Simulation summary

With r²SCAN+rVV10, we obtain for Ag2CsAsSeS3 (P1) a volume of 26 Å³ per atom.

With r²SCAN+U, we obtain for Li2Ni31O32 (Cmmm) a volume of 9 Å³ per atom.

With HSE06 hybrid DFT, we obtain for orthorhombic calcium metaplumbate a volume of 14 Å³ per atom.

Calculations on TiCuCsSeS2 (C2221) with r²SCAN+rVV10 yield a volume of 27 Å³ per atom.

Calculations on InPd (C2/m) with r2SCAN meta-GGA yield a volume of 19 Å³ per atom.

Calculations on GaYLaN3 (C2/c) with r²SCAN+rVV10 yield a volume of 14 Å³ per atom.

With DFT (PBEsol), we obtain for Ti13Ir4Pd15N6 (Pm-3m) a volume of 13 Å³ per atom.

Calculations on PbMn4Ge (P4/nmm) with r2SCAN meta-GGA yield a volume of 17 Å³ per atom.

Calculations on Fe4CoAs4H (I4/m) with r2SCAN meta-GGA yield a volume of 14 Å³ per atom.

Calculations on ordered Sn0.1Ge0.9 (P-1) with r2SCAN meta-GGA yield a volume of 24 Å³ per atom.

With r2SCAN meta-GGA, we obtain for VCe6O12 (R-3) a volume of 15 Å³ per atom.

Calculations on magnesium thioaluminate (R-3m) with r²SCAN+rVV10 yield a volume of 21 Å³ per atom. Experiment gives MgAl2S4 (Pnma) a volume of 19.10 Å³/atom (diffraction).

Calculations on AlZr6C4 (Cmcm) with r2SCAN meta-GGA yield a volume of 15 Å³ per atom.

With r²SCAN+rVV10, we obtain for AlNaS2 (P-4m2) a volume of 23 Å³ per atom.

Calculations on Sn2Cu4Cs (R-3m) with r²SCAN+rVV10 yield a volume of 22 Å³ per atom.

Calculations on BaSrPt (R3m) with r²SCAN+rVV10 yield a volume of 41 Å³ per atom.